First-principles data

Task: estimate the r2SCAN+rVV10 result for CsErO<sub>2</sub> (P6<sub>3</sub>/mmc).
Answer: crystallographic density D<sub>x</sub> 7.77 g/cm³ and formation energy ΔE<sub>cp</sub> relative to the most competing phases -40 meV/atom

Task: estimate the r2SCAN+rVV10 result for AgZn<sub>2</sub>AlTe<sub>4</sub> (I-42m).
Answer: r2SCAN Boltzmann-transport lattice thermal conductivity κ<sub>l</sub> along the best-conducting direction at 300 K 4.67 W/m·K

Q: What does Boltzmann equation in r2SCAN+rVV10 give for ScTe<sub>2</sub> (Immm) (remark: without scattering by electrons; metallic, and in good metals electrons carry most of the heat; the lattice part leaves out scattering by electrons, so may be too high)?
A: The electronic thermal conductivity at 300 K from the Wiedemann–Franz law (r2SCAN) is 18.00 W/m·K, the maximum-to-minimum directional phonon thermal conductivity ratio at 300 K from vdW-corrected r²SCAN is 1.27, the vdW-corrected r2SCAN phonon thermal conductivity κ<sub>ph</sub> in the direction of poorest heat conduction at 300 K is 2.51 W/m·K and the r2SCAN BTE lattice thermal conductivity at 300 K, averaged over x, y and z is 2.75 W/m·K.

Q: What does r²SCAN give for the (211) surface of Sr2Ir (Fm-3m)?
A: The electron work function is 2.47 eV.

Q: What does r2SCAN+rVV10 give for RbIn<sub>2</sub>As<sub>2</sub> (P6<sub>3</sub>/mmc)?
A: The V/N is 30.9 Å³ per atom.

Task: estimate the Boltzmann equation in the hybrid HSE06 result for Mg<sub>2</sub>Ga<sub>2</sub>Te<sub>5</sub> (C2) (temperature: 300, grain: 50).
Answer: average lattice thermal conductivity at 300 K from the Boltzmann transport equation (HSE06) 3.83 W/m·K, lowest principal lattice thermal conductivity (LTC) at 300 K from an HSE06 phonon BTE calculation 2.86 W/m·K, κ<sub>L</sub> anisotropy (max/min) at 300 K from the HSE06 phonon BTE 1.76, HSE06-BTE average phonon linewidth normalized by frequency at 300 K 1.03 %, ratio of coherences' conductivity κ<sub>C</sub> to total lattice thermal conductivity at 300 K (Boltzmann equation, HSE06) 1.45 % and average lattice thermal conductivity at 300 K for a grain size of 50 nm (HSE06) 1.6 W/m·K

Task: estimate the HSE result for AgZn<sub>2</sub>GaS<sub>4</sub> (I-42m).
Answer: κ<sub>L</sub> along the highest-κ<sub>L</sub> direction (BTE, HSE06, 300 K) 5.93 W/m·K

Task: estimate the r2SCAN+rVV10 result for Ag<sub>2</sub>InGaTe<sub>4</sub> (I-4).
Answer: K<sub>0</sub> 47 GPa

Q: What does HSE06+D3 give for S (C2/c)?
A: The magnetic moment is 0.00 μB per atom.

Q: What does r²SCAN give for Be<sub>2</sub>PbGeAs<sub>4</sub> (I-4)?
A: The shear elastic modulus is 47 GPa and the Young's modulus is 114 GPa.

Q: What does r²SCAN give for TaNb<sub>2</sub>Au (Cmmm)?
A: The V/N is 17.7 Å³ per atom.

Q: What does r²SCAN give for AgAlO<sub>2</sub> (Pna2<sub>1</sub>)?
A: The K<sub>0</sub> is 122 GPa.

Task: estimate the r2SCANh result for stannite-type Cu<sub>2</sub>MgSnSe<sub>4</sub>.
Answer: calculated E<sub>g</sub>^dir 0.90 eV, calculated electronic band gap E<sub>g</sub> with SOC included 0.85 eV, crystallographic density D<sub>x</sub> 5.08 g/cm³ and formation energy ΔE<sub>cp</sub> relative to the most competing phases 1 meV/atom
When Cu2MgSnSe4 (I-42m) is measured, the density is 5.197 g/cm³ (tetragonal, polycrystal, calculated from X-ray cell).

Task: estimate the r2SCAN+rVV10 result for AgCuHgGeS<sub>4</sub> (I-4).
Answer: crystallographic density D<sub>x</sub> 5.64 g/cm³, formation energy ΔE<sub>cp</sub> relative to the most competing phases 6 meV/atom and cohesive energy E<sub>c</sub> 3.38 eV per atom

Q: What does r²SCAN give for CuTaO<sub>3</sub>(11-1) (C2/m)?
A: The γ<sub>surf</sub> is 0.79 J/m2.

Q: What does r²SCAN give for CaNi<sub>2</sub>Si (P6<sub>3</sub>/mmc)?
A: The V/N is 16.7 Å³ per atom.
In experiments on it, the volume is 17.16 Å³/atom (diffraction).

Task: estimate the an independent-particle absorption spectrum (r2SCAN, shifted to HSE06's gap) result for ordered BeTe<sub>0.6</sub>Se<sub>0.4</sub> (C2).
Answer: calculated absorption onset relative to the band gap 1.20 eV, Δn at 589 nm 0.002 and real part of the complex refractive index at 589 nm 2.65

Task: estimate the r2SCAN+rVV10 result for SrMg<sub>5</sub>Sb<sub>4</sub> (P-3m1).
Answer: magnetic moment 0.00 μB per atom

Task: estimate the r2SCAN, with independent particles result for BiNiO3 (P21/c).
Answer: film extinction coefficient at 365 nm 0.63 and n (film, λ = 365 nm) 2.38

Q: What does r²SCAN give for LiCaN (Pnma)?
A: The K<sub>0</sub> is 75 GPa.

Task: estimate the r²SCAN result for Li<sub>6</sub>ZnGe<sub>2</sub>(001) (C2/m).
Answer: electron work function 3.07 eV

Q: What does r²SCAN give for Ba<sub>4</sub>ZrO<sub>6</sub> (R-3c)?
A: The V/N is 18.4 Å³ per atom.

Q: What does r²SCAN give for ScIrGe(201) (Pnma)?
A: The electron work function is 3.95 eV.

Q: What does r²SCAN give for La<sub>3</sub>Ge<sub>2</sub>Cl (Immm)?
A: The shear elastic modulus is 32 GPa and the Young's modulus is 79 GPa.

Q: What does isotropic Eliashberg theory in r2SCAN give for Pd<sub>2</sub>AsSe (P2<sub>1</sub>/c)?
A: The superconducting transition temperature from isotropic Eliashberg theory is 3.2 K.

Task: estimate the GGA-PBEsol result for ZrRhCu (Cmcm).
Answer: K<sub>0</sub> 174 GPa

Q: What does r²SCAN give for AcPd<sub>2</sub>Ge<sub>2</sub> (C2/c)?
A: The V/N is 21.3 Å³ per atom.

Task: estimate the r2SCAN+rVV10 result for the (001) surface of KTiNbO5 (Pnma).
Answer: ionization potential (IP) 6.15 eV

Q: What does r2SCAN+rVV10 give for CsSn<sub>2</sub>Bi<sub>2</sub>(103) (I4/mmm)?
A: The γ<sub>surf</sub> is 0.31 J/m2.

Q: What does Boltzmann equation in r2SCAN+rVV10 give for Bi(N3)3 (P-1)?
A: The average frequency-normalised phonon linewidth at 300 K (Boltzmann transport, r2SCAN) is 17.94 %.

Task: estimate the strained cells' stresses (r2SCAN+rVV10) result for Sb2TeSe2 (R3m).
Answer: longitudinal elastic modulus (AMSET input) 62 GPa

Q: What does r2SCAN+rVV10 give for Mg4Te3Se (P-4m2)?
A: The shear elastic modulus is 14 GPa and the Young's modulus is 37 GPa.